First-principles data

Task: estimate the HSE06 result for tetragonal Rb2Cs2OBr2 (I4/mmm).
Answer: theoretical smallest direct gap 1.485 eV

Task: estimate the LC-ωPBE result for rutile stannic oxide ((100) plane strained biaxially by +2%).
Answer: theoretical smallest direct gap 8.173 eV
Measurements on SnO2 (P42/mnm) find a band gap of 3.6 eV (n-type).

Task: estimate the GW (G0W0 from r²SCAN) result for ZnIn2Se4 (P-42m) (+2% biaxial strain in the (001) plane).
Answer: theoretical smallest direct gap 1.917 eV
Experiment gives unstrained ZnIn2Se4 (alloy, I-42m) a smallest direct gap of 1.82 eV.

Q: What does HSE06 give for monoclinic CdN6 (C2)?
A: The theoretical smallest direct gap is 3.621 eV.